| Crystal | Symmetry | Case | Method | Remark | Result | lab value |
|---|---|---|---|---|---|---|
| cubic zirconium ruthenium boride (ZrRu$_{3}$B) | Pm$\bar{3}$m, #221 | - | DFT (PBEsol) | - | DOS within ~0.2 eV of E$_{F}$ 0.539 states/eV per atom; Voigt–Reuss–Hill shear modulus 152.7 GPa; Hill-averaged Young's modulus 382.4 GPa; elastic stiffness c11 509.8 GPa; elastic stiffness c12 131.2 GPa; elastic stiffness c44 132.2 GPa | - |
| rhombohedral palladium aluminum oxide (PdAlO$_{2}$) | R$\bar{3}$m, #166 | - | DFT (PBEsol) | - | DOS within ~0.4 eV of E$_{F}$ 0.164 states/eV per atom; highest zone-center phonon frequency of the computed cell 755.5 cm-1 | - |
| orthorhombic AuC$_{2}$N$_{3}$ | Cmcm, #63 | (001) plane strained biaxially by +1.2% | rVV10 | - | atomic volume 14.5 Å^3/atom | - |
| monoclinic Cs$_{5}$HBr$_{3}$F | Cm, #8 | - | DFT (r2SCAN) | - | atomic volume 41.0 Å^3/atom | - |
| tetragonal ordered In$_{0.25}$Ga$_{0.5}$Al$_{0.25}$Sb | I$\bar{4}$, #82 | under uniaxial strain of +2% in the [110] direction | DFT (PBEsol) | - | lowest ω$_{opt}$(Γ) (< 0 if imaginary) 48.65 cm-1 | - |
| Bi2ZrO5 | Cmc21 | - | r²SCAN+D3(BJ) | - | calculated lowest direct band-gap energy E$_{dir}$ 3.197 eV | - |
| monoclinic ordered Zr$_{0.5}$Ti$_{0.5}$Ta$_{2}$Mo$_{3}$ | C2/m, #12 | - | EAM (force field) | - | atomic volume 16.9 Å^3/atom | - |
| tetragonal beryllium cadmium tin arsenide (BeCdSn$_{2}$As$_{4}$) | I$\bar{4}$, #82 | - | PBEsol+D3(BJ) | doubtful: it includes the strain energy of another functional's geometry | formation energy from the elements -0.05 eV atom⁻¹ | - |
| Sn2ZrSe6 | R-3 | - | HSE06+D3(BJ) | - | atomic volume 24.8 Å^3/atom | - |
| orthorhombic NiGe | Pnma | +3% uniaxial strain along [010] | SOGGA11 | - | atomic volume 14.5 Å^3/atom | unstrained NiGe (Pnma): volume 13.40 Å³/atom (diffraction) |
| Li3VTe4 | P-43m | - | rev-vdW-DF2 | - | formation energy from the elements -0.65 eV atom⁻¹ | - |
| orthorhombic NiSn intermetallic | Pmmn, #59 | - | DFT (PBEsol) | - | lowest ω$_{opt}$(Γ) (< 0 if imaginary) 78.51 cm-1 | - |
| ZrSi2O6 | C2/m | - | MACE-MPA-0 (machine-learned potential) | - | atomic volume 10.0 Å^3/atom | - |
| cubic ordered Hf$_{0.5}$Ti$_{0.5}$Ru | Fm$\bar{3}$m, #225 | (001) plane strained biaxially by +2.4% | SevenNet-0 (machine-learned potential) | - | atomic volume 16.2 Å^3/atom | - |
| monoclinic BiAsS | C2/m, #12 | under 1 GPa pressure | HSE06+D3(BJ) | doubtful | calculated lowest direct band-gap energy E$_{dir}$ 0.560 eV | - |
| rhombohedral Sr$_{2}$AgO$_{2}$I | R$\bar{3}$m, #166 | - | DFT (r2SCAN) | - | lowest ω$_{opt}$(Γ) (< 0 if imaginary) 53.40 cm-1; average κ$_{L}$ at 300 K 4.146 W m⁻¹ K⁻¹; basal-plane (⊥ c) lattice thermal conductivity at T = 300 K 4.532 W m⁻¹ K⁻¹; c-axis component of the lattice thermal conductivity tensor at 300 K 3.372 W m⁻¹ K⁻¹; mean phonon thermal conductivity κ$_{ph}$ at 300 K, excluding phonon-isotope scattering 4.168 W m⁻¹ K⁻¹ | - |
| V2Al | I4/mmm | - | hybrid DFT (HSE06) | - | DOS within ~0.2 eV of E$_{F}$ 0.485 states/eV per atom; average Fermi velocity 5.125 10⁵ m/s | - |
| Rb2AcYTe2S2 | P2/m | - | r²SCAN+SOC | - | directional harmonic mean hole mass ⟨1/m$_{h}$*⟩⁻¹ 0.440 m₀; mixing energy relative to Rb$_{2}$AcYTe$_{4}$ and Rb$_{2}$AcYS$_{4}$ in the P2/m structure 42.28 meV per atom | - |
| 10H-zinc monosulfide | - | biaxially strained by -2.4% in the (0001) plane, cell otherwise fixed | DFT (r2SCAN) | - | lowest ω$_{opt}$(Γ) (< 0 if imaginary) 27.09 cm-1; relative permittivity ε$_{r}$ (electronic contribution, averaged over directions) 5.446; orientationally averaged refractive index in the long-wavelength limit 2.334; extraordinary minus ordinary refractive index 0.031 | unstrained ZnS (F-43m): electronic permittivity 5.13; unstrained ZnS (wurtzite, P63mc): size of the birefringence 0.02; unstrained ZnS (zincblende, F-43m): refractive index 2.25 (at 10600 nm) |
| tetragonal ordered Sr$_{0.8}$Ba$_{0.2}$S | I4/mmm, #139 | at the lattice parameters of Sr$_{4}$PbS$_{5}$ | DFT (r2SCAN) | - | ⟨d$_{NN}$⟩ 2.972 Å; average distance from the Ba site to its 6 nearest neighbors 3.048 Å | - |
| monoclinic CaTlSbBr$_{2}$Cl$_{4}$ | C2, #5 | - | MVS | doubtful | CBM effective mass 1.21 m₀ | - |
| Cu2In4SbAsTe4 | C222 | - | r²SCAN0 | - | calculated lowest direct band-gap energy E$_{dir}$ 1.483 eV | - |
| orthorhombic vanadium tungsten silicide (V$_{3}$WSi$_{2}$) | Fmm2, #42 | - | hybrid DFT (HSE06) | - | atomic volume 13.3 Å^3/atom | - |
| hexagonal tungsten silicide | - | under uniaxial strain of +1% in the [1$\bar{1}$00] direction | r²SCAN+rVV10+SOC | - | atomic volume 13.3 Å^3/atom | unstrained WSi2 (I4/mmm): volume 13.48 Å³/atom (diffraction) |
| cubic manganese zinc selenide (MnZn$_{3}$Se$_{4}$) | P$\bar{4}$3m, #215 | - | DFT (PBEsol) | - | net spin moment 0.62 μ_B/atom | - |
| Rh4IrPtCu6 | Cm | - | DFT (r2SCAN) | - | DOS within ~0.4 eV of E$_{F}$ 1.045 states/eV per atom; highest zone-center phonon frequency of the computed cell 253.4 cm-1 | - |
| NiAs-type BaO | P63/mmc | -1% biaxial strain in the (10-10) plane | DFT (r2SCAN) | - | atomic volume 20.3 Å^3/atom | - |
| rhombohedral CdLu$_{2}$SiO$_{6}$ | R$\bar{3}$, #148 | - | SevenNet-l3i5 (machine-learned potential) | - | elastic stiffness c44 44.48 GPa; ν$_{H}$ 0.315; longitudinal sound velocity v$_{l}$ (polycrystalline) 5.029 km/s; transverse sound velocity v$_{t}$ of the polycrystalline aggregate 2.615 km/s; Debye characteristic temperature from elastic data 381.7 K | - |
| tetragonal V$_{2}$Ir$_{3}$Al intermetallic | P4/mmm, #123 | - | DFT (LDA) | - | DOS within ~0.2 eV of E$_{F}$ 0.790 states/eV per atom | - |
| trigonal Ga$_{5}$AlP$_{4}$As$_{2}$ | P3m1, #156 | under uniaxial strain of -1% in the [11$\bar{2}$0] direction | hybrid DFT (HSE06) | - | calculated lowest direct band-gap energy E$_{dir}$ 1.667 eV; strain energy 0.858 meV per atom; uniaxial stress (tension positive) -1.278 GPa | - |
| triclinic Si$_{3}$CO$_{8}$ | P1, #1 | - | N12 | doubtful | directional harmonic mean hole mass ⟨1/m$_{h}$*⟩⁻¹ 6.075 m₀ | - |
| Cs3Sc2AlSb3H3 | R3 | - | HISS+SOC | - | CBM effective mass 0.96 m₀ | - |